DFT results

Crystal; Symmetry; System; Method; Remark; Result; experiment
CdTe2Zn; R3m; Al_Zn defect, 1 in every 7 substituted; HSE06; doubtful: it includes the strain energy of another functional's geometry; substitution energy 1.42 eV; -
AlGaIn2Te4(100) surface; C2; t_film = 7.0 Å; r2SCAN; -; ionisation energy 5.40 eV; -
Ag2Cr2MnS6(010) surface; C2/m; t_film = 10.2 Å; WC; -; max. atomic spin moment ms 3.266 Bohr magnetons; -
Y3Au2Zn; P4/mmm; (110) surface, 10.1 Å film; HSEsol; -; work function Φ 3.51 eV; -
GaNiY(010) surface; Pnma; t_film = 4.2 Å; HSE12; -; work function Φ 2.83 eV; -
Au2Ba6PtZn; R3; V_Au⁰ defect (next to 6 Ba and 1 Pt), 30 atoms per supercell; PBEsol; -; electronic DOS in a window of about ±0.4 eV centered on the Fermi energy 0.843 states/eV per atom; -
1T-S2Ti; P-3m1; -; r²SCAN50; -; "calculated widest band gap in the vicinity of the Fermi level 2.924 eV; calculated HOMO-LUMO energy gap ΔEHL 2.924 eV"; band gap = 0.3 eV (give or take 0.1, an indirect gap, at an unstated temperature, by angle-resolved photoemission, on a nearly stoichiometric sample)
I2Mg2Se; R-3m; -; r²SCAN+D3(BJ); -; directionally averaged hole effective mass (harmonic mean) 0.636 m_e; -
Sr3In4Ga2; C2/m; (010) surface, 4.9 Å film; HSE06; doubtful: it includes the strain energy of another functional's geometry; surface energy σ 0.70 J/m^2; -
BrCsO4; I4_1/amd; -; HSE06; -; V/N 21.3 A^3/atom; volume = 20.42 Å³/atom (diffraction)
half-Heusler HfRuSb; -; -; r²SCAN+rVV10; -; electronic DOS in a window of about ±0.4 eV centered on the Fermi energy 0.998 states/eV per atom; -
AgAl7; R-3m; V_Al⁰ defect (site 2 of 4), 32 atoms per supercell; HSE06; -; electronic DOS in a window of about ±0.4 eV centered on the Fermi energy 0.330 states/eV per atom; -
wolframite-type ScNbO4; P2/c; (110) surface, 11.0 Å film; GAM; -; ionisation energy 6.43 eV; -
NbS3SeW; Pm; two-dimensional crystal, number of layers: 2; r²SCAN+rVV10; -; electronic DOS in a window of about ±0.2 eV centered on the Fermi energy 0.403 states/eV per atom; -
CuPt3Y2; P6_3/mmc; -; PBEsol; -; electronic DOS in a window of about ±0.4 eV centered on the Fermi energy 0.426 states/eV per atom; -
Cd3MgSeTe3; P3m1; -; SevenNet-0 (machine-learned potential); without LO-TO splitting; highest Γ-point phonon frequency 250 1/cm; -
Ti5Co4Al; P4/mmm; -; PBEsol; -; "C13 135.6 GPa; C33 197.0 GPa; C44 61.69 GPa; max. atomic spin moment ms 0.604 Bohr magnetons; Poisson's ratio (Voigt–Reuss–Hill average) 0.347; longitudinal wave velocity of the polycrystalline aggregate 6.066 km/s"; -
rhombohedral As2Te3; -; two-dimensional crystal, number of layers: 2; r²SCAN+D3(BJ); -; directionally averaged hole effective mass (harmonic mean) 0.298 m_e; -
GaIr2Zn; Fm-3m; Ge_Ga defect, 1 in every 8 substituted; AM05; -; electronic DOS in a window of about ±0.4 eV centered on the Fermi energy 0.279 states/eV per atom; -
Ag3As2Rb3; R-3m; -; LDA; -; E_form -0.34 eV per atom; -
YLuS3; Cmcm; (110) surface, 10.7 Å film; r2SCAN; -; ionisation energy 5.51 eV; -
CuTiZr; -; film, in (110) orientation,, slab thickness of about 9 Å; HISS; -; electronic DOS in a window of about ±0.2 eV centered on the Fermi energy 0.972 states/eV per atom; -
Ruddlesden–Popper Ba3O7Sn2; -; Cr_Sn defect, 1 in every 4 substituted; r²SCAN+rVV10; doubtful: it includes the strain energy of another functional's geometry; substitution energy -0.37 eV; -
CoCr4Fe3Mn3Si5; R3m; -; MACE-MPA-0 (machine-learned potential); -; "C44 84.48 GPa; highest Gamma-point phonon wavenumber of the calculated cell 381.0 1/cm; mixing energy relative to Mn3Cr5Fe3Si5 and Mn3Fe3Co5Si5 in the R3m structure -8.958 meV atom⁻¹; Poisson's ratio (Voigt–Reuss–Hill average) 0.271; longitudinal wave velocity of the polycrystalline aggregate 6.609 km/s; transverse wave speed cT in a polycrystalline solid 3.704 km/s"; -